DFT results

Crystal & Symmetry & System & experiment & Method & Average volume per atom [A^3/atom] \\
\hline
B$_2$NP & C2/m & - & - & rev-vdW-DF2 & 12.2 \\
Li3Ni3AgO8 & R-3m & +1% biaxial strain in the (0001) plane & - & SevenNet-l3i5 (machine-learned potential) & 10.1 \\
GaTe & R3m & - & GaTe (C2/m): volume 29.94 Å³/atom (diffraction) & PET-MAD-S 1.6+D3(BJ) (machine-learned potential) & 30.3 \\
HgZnSeTe & R3m & - & - & LDA & 27.6 \\
SnMgSiO$_5$ & Amm2 & - & - & PET-MAD-S 1.6 (machine-learned potential) & 11.1 \\
TiSnS2Se2 & Pm & - & - & PBE+D3(BJ) & 22.3 \\
Ni$_2$PtGeSi$_2$ & Pmm2 & at 4 gigapascals & - & PBEsol & 12.6 \\
Pt$_6$FeMn & P4/mmm & - & - & r2SCAN & 14.9 \\
NbTiCrN$_3$ & P3m1 & -1% biaxial strain parallel to (0001) & - & PBEsol & 9.3 \\
Ni4GeSi3 & R3 & - & - & PET-OMat-S (machine-learned potential) & 11.9 \\
Ni$_4$Pt & R-3m & +1% biaxial strain parallel to (0001) & - & EAM (force field) & 11.8 \\
cubic PbHfO3 & Pm-3m & at 3 GPa & PbHfO3 (Pbam) at ambient pressure: volume 14.12 Å³/atom (diffraction) & PET-OMAD-S (machine-learned potential) & 13.6 \\
Al2PAs & P-4m2 & - & - & AM05 & 21.7 \\
HfSiC2 & P3m1 & +1.5% biaxial strain in the (0001) plane & - & PET-MAD-S 1.6 (machine-learned potential) & 13.4 \\
lithium fluoride & - & -0.5% [001] uniaxial strain & unstrained LiF (Fm-3m): volume 8.17 Å³/atom (diffraction) & PBEsol+D3 & 7.8 \\
B2 RuHf & Pm-3m & - & volume 16.90 Å³/atom (diffraction) & PBE & 17.1 \\